Calculated properties

The (11$\bar{2}$0) face of ordered Zr$_{0.5}$Ti$_{0.5}$As (P$\bar{3}$m1) (3.7 Å thick film) was studied in DFT-LDA, where its D(E) averaged from about 0.2 eV below to about 0.2 eV above E$_{F}$ equals 0.639 states/eV per atom.
Within mBEEF, the (110) face of Ti$_{3}$NSe (Cmcm) (9.2 Å thick film) is found to have a D(E) averaged from about 0.2 eV below to about 0.2 eV above E$_{F}$ of 0.558 states/eV per atom.
Within HSE12s, the (11-20) surface of SrPt2Si (P6222) (4.1 Å film) is found to have a D(E) averaged from about 0.2 eV below to about 0.2 eV above E$_{F}$ of 0.291 states/eV per atom.
Within HSE06 hybrid DFT, the (001) face of YbAuIn$_{2}$ (Cmcm) (7.5 Å thick film) (remark: doubtful) is found to have a D(E) averaged from about 0.2 eV below to about 0.2 eV above E$_{F}$ of 0.448 states/eV per atom.
A (110) slab of Ti$_{2}$NbSb (ca. 10 Å thick, in the ordered crystal's own setting, outermost Sb sites occupied by Bi) was studied in HSE06 hybrid DFT, where its D(E) averaged from about 0.2 eV below to about 0.2 eV above E$_{F}$ equals 0.551 states/eV per atom.
The (110) face of V$_{8}$Co (I4/mmm) (6.2 Å thick film) was studied in GAM, where its D(E) averaged from about 0.2 eV below to about 0.2 eV above E$_{F}$ equals 1.542 states/eV per atom.
The (001) face of Ti$_{2}$NbIn (Cmcm) (9.4 Å thick film) was studied in HSE06 hybrid DFT, where its D(E) averaged from about 0.2 eV below to about 0.2 eV above E$_{F}$ equals 0.890 states/eV per atom.
Within HSE06 hybrid DFT, the (010) face of Zr$_{3}$Zn$_{4}$In$_{2}$ (C2/m) (6.6 Å thick film) is found to have a D(E) averaged from about 0.2 eV below to about 0.2 eV above E$_{F}$ of 0.668 states/eV per atom.
Within DFT (PBEsol), a (110) slab of Sr$_{2}$Ir (t ≈ 8 Å, outermost Ir atoms replaced with Co) is found to have a D(E) averaged from about 0.2 eV below to about 0.2 eV above E$_{F}$ of 1.263 states/eV per atom, a spin polarization near the Fermi level of -55.06 % and a maximum atom-resolved spin moment of 1.275 μB.
A (10$\bar{1}$0) slab of FeCo$_{4}$Pt (t ≈ 10 Å, outermost Co atoms replaced with Mn) was studied in DFT (PBEsol), where its D(E) averaged from about 0.2 eV below to about 0.2 eV above E$_{F}$ equals 0.944 states/eV per atom, its spin polarization near the Fermi level equals -33.98 % and its maximum atom-resolved spin moment equals 3.498 μB.
MnRuSe$_{2}$ (P$\bar{4}$m2) was studied in r2SCAN+D3(BJ) (remark: doubtful), where its D(E) averaged from about 0.2 eV below to about 0.2 eV above E$_{F}$ equals 0.457 states/eV per atom, its average Fermi velocity equals 3.978 10⁵ m/s, its spin polarization near the Fermi level equals 20.98 % and its maximum atom-resolved spin moment equals 3.411 μB.
UBi$_{2}$ (P4/nmm) was studied in EV93 (remark: not the ground state), where its D(E) averaged from about 0.2 eV below to about 0.2 eV above E$_{F}$ equals 1.996 states/eV per atom, its spin polarization near the Fermi level equals 77.87 % and its maximum atom-resolved spin moment equals 2.209 μB. In experiments on UBi2 (P4/nmm), the ordered moment is 2.1 μB (for U).
ErIr2Si2 (I4/mmm) was studied in HSE06 hybrid DFT, where its D(E) averaged from about 0.2 eV below to about 0.2 eV above E$_{F}$ equals 0.232 states/eV per atom, its spin polarization near the Fermi level equals 4.44 % and its maximum atom-resolved spin moment equals 3.005 μB. When it is measured, the ordered moment is 8.76 μB (for Er, neutron diffraction and Mössbauer study).
Within rev-vdW-DF2, a (110) slab of Y$_{2}$CuGa (thickness t ≈ 7 Å) is found to have a D(E) averaged from about 0.2 eV below to about 0.2 eV above E$_{F}$ of 0.740 states/eV per atom.
NdCuSi (P6$_{3}$/mmc) was studied in DFT (PBEsol), where its D(E) averaged from about 0.2 eV below to about 0.2 eV above E$_{F}$ equals 3.111 states/eV per atom, its spin polarization near the Fermi level equals 88.12 % and its maximum atom-resolved spin moment equals 2.985 μB.
A (0001) film of Nb4W3 (about 13 Å thick ({111} on the underlying cubic axes)) was studied in mBEEF (remark: doubtful), where its D(E) averaged from about 0.2 eV below to about 0.2 eV above E$_{F}$ equals 0.753 states/eV per atom.
Within DFT (PBEsol), the (100) face of CoSi (Pnma) (7.9 Å thick film) is found to have a D(E) averaged from about 0.2 eV below to about 0.2 eV above E$_{F}$ of 0.805 states/eV per atom, a spin polarization near the Fermi level of -16.52 % and a maximum atom-resolved spin moment of 0.663 μB.
Within HSE06 hybrid DFT, the (11-20) surface of Rh2Co3Ni (P3m1) (3.9 Å film) is found to have a D(E) averaged from about 0.2 eV below to about 0.2 eV above E$_{F}$ of 0.248 states/eV per atom, a spin polarization near the Fermi level of 3.16 % and a maximum atom-resolved spin moment of 2.303 μB.
Within HSE06 hybrid DFT, the (010) face of Au$_{4}$GeBi$_{2}$ (P2$_{1}$/m) (9.2 Å thick film) is found to have a D(E) averaged from about 0.2 eV below to about 0.2 eV above E$_{F}$ of 0.311 states/eV per atom.
The (110) face of Ru$_{4}$CuAl$_{5}$ (P4/m) (9.3 Å thick film) was studied in DFT (PBEsol), where its D(E) averaged from about 0.2 eV below to about 0.2 eV above E$_{F}$ equals 0.702 states/eV per atom.
The (10$\bar{1}$0) face of Nb$_{2}$CoNi$_{3}$ (P6$_{3}$/mmc) (8.2 Å thick film) was studied in DFT (PBEsol), where its D(E) averaged from about 0.2 eV below to about 0.2 eV above E$_{F}$ equals 1.410 states/eV per atom, its spin polarization near the Fermi level equals -0.97 % and its maximum atom-resolved spin moment equals 0.307 μB.
The (0001) face of Nb$_{2}$W$_{3}$Mo$_{4}$ (P$\bar{3}$m1) (16.6 Å thick film) was studied in r2SCAN+SOC, where its D(E) averaged from about 0.2 eV below to about 0.2 eV above E$_{F}$ equals 0.591 states/eV per atom.
The (100) face of BaNi$_{2}$Ga$_{2}$ (I4/mmm) (8.3 Å thick film) was studied in HSE06 hybrid DFT, where its D(E) averaged from about 0.2 eV below to about 0.2 eV above E$_{F}$ equals 0.431 states/eV per atom.
Within HSE12s, the (100) surface of Ni8SnAs2 (P-1) (8.2 Å film) is found to have a D(E) averaged from about 0.2 eV below to about 0.2 eV above E$_{F}$ of 0.417 states/eV per atom.